First-principles data

Mg2SnSiN4 (space group I-4), +1.5% biaxial strain in the (100) plane
functional: DFT-PBE
mean atomic volume: 12.7 A^3/atom

Sc2GaN3 (space group C2/c)
functional: PET-OMAD-S+D3(BJ) (machine-learned potential)
mean atomic volume: 10.4 A^3/atom

ZnAgLaAs2 (space group P3m1)
functional: DFT-PBEsol
mean atomic volume: 22.0 A^3/atom

MoCrW2O12 (space group Imm2)
functional: DFT-PBEsol
mean atomic volume: 13.6 A^3/atom

AlRu8Nb3 (space group R3m)
functional: SevenNet-0 (machine-learned potential)
mean atomic volume: 15.5 A^3/atom

NaCl-type yttrium(III) phosphide
functional: DFT-PBE
mean atomic volume: 22.8 A^3/atom
observed: volume = 22.69 Å³/atom (diffraction)

Ni2Th (space group Fd-3m)
functional: SevenNet-0 (machine-learned potential)
mean atomic volume: 16.3 A^3/atom
observed: Ni2Th (P6/mmm): volume = 17.50 Å³/atom (diffraction)

Ga2SiTe (space group P3m1), +2% biaxial strain in the (0001) plane
functional: PET-OMat-S+D3(BJ) (machine-learned potential)
mean atomic volume: 26.4 A^3/atom

GaScLa2O6 (space group Fm-3m)
functional: MACE-MPA-0 (machine-learned potential)
mean atomic volume: 12.7 A^3/atom

Ni6PtPd (space group Pmm2), ISPIN = 1
functional: DFT-PBEsol
mean atomic volume: 11.5 A^3/atom

Ge2N2O (space group Cmc21), +1.2% biaxial strain in the (100) plane
functional: DFT-PBE
mean atomic volume: 14.6 A^3/atom
observed: unstrained Ge2N2O (Cmc21): volume = 13.68 Å³/atom (diffraction)

Ti5Al2C3 (space group R-3m), +1.5% biaxial strain in the (0001) plane
functional: PET-MAD-S 1.6 (machine-learned potential)
mean atomic volume: 13.5 A^3/atom

ScRbPBr (space group R3m)
functional: DFT-PBE
mean atomic volume: 28.7 A^3/atom

Al3Ga2N4As (space group R3m)
functional: MACE-MPA-0 (machine-learned potential)
mean atomic volume: 13.3 A^3/atom

NiMg2Cs3F9 (space group P63/mmc)
functional: PBE+U
mean atomic volume: 15.9 A^3/atom

chromium diantimonide (CrSb2) (space group Fdd2), +1.5% biaxial strain parallel to (010)
functional: DFT-PBE
mean atomic volume: 23.6 A^3/atom
observed: unstrained CrSb2 (Pnnm): volume = 22.59 Å³/atom (diffraction)

Na3SbAs2Cl2 (space group Fmm2), external pressure of 6 GPa
functional: DFT (LDA)
mean atomic volume: 19.6 A^3/atom

Al5As4Sb (space group R3m)
functional: GFN1-xTB (tight binding)
mean atomic volume: 22.4 A^3/atom

ReW3 (space group R-3m)
functional: DFT-PBE
mean atomic volume: 15.7 A^3/atom

Ga2EuS2Se2 (space group Pm), +3% biaxial strain parallel to (001)
functional: PET-OMat-S (machine-learned potential)
mean atomic volume: 26.6 A^3/atom

sodium metatantalate (NaTaO3) (space group R3c)
functional: DFT-r2SCAN
mean atomic volume: 11.8 A^3/atom
observed: NaTaO3 (Pnma): volume = 11.74 Å³/atom (diffraction)

Hg4CdTe5 (space group I-4m2)
functional: Stillinger-Weber (force field)
mean atomic volume: 33.8 A^3/atom

ZrTiSr2O6 (space group P4/mmm)
functional: SevenNet-l3i5 (machine-learned potential)
mean atomic volume: 13.5 A^3/atom

MoW2TaS8 (space group Pmm2), -1% uniaxial deformation along [100]
functional: GFN1-xTB (tight binding)
mean atomic volume: 16.8 A^3/atom

ZrHfN2 (space group P4/mmm), +1.6% biaxial strain parallel to (001)
functional: DFT-PBE
mean atomic volume: 12.3 A^3/atom

NbTi2Si2Ge (space group P2/m)
functional: DFT-PBEsol
mean atomic volume: 15.2 A^3/atom

WVO5 (space group I4mm), external pressure of 7.5 GPa
functional: DFT-r2SCAN
mean atomic volume: 15.7 A^3/atom

Hg3Cd2SeTe4 (space group Imm2)
functional: PET-MAD-S 1.6 (machine-learned potential)
mean atomic volume: 34.2 A^3/atom

Cd4SSe2Te (space group Pm), -1% biaxial strain parallel to (001)
functional: DFT-PBEsol
mean atomic volume: 28.5 A^3/atom

SnSiO4 (space group Cmmm), +1.2% biaxial strain parallel to (010)
functional: rigid-ion Morse (force field)
mean atomic volume: 10.3 A^3/atom

C15 ZrZn2 (space group Fd-3m)
functional: DFT-PBEsol
mean atomic volume: 16.1 A^3/atom
observed: volume = 16.86 Å³/atom (diffraction)

GST-124 (GeSb2Te4) (space group I-4m2)
functional: DFT-PBEsol
mean atomic volume: 30.7 A^3/atom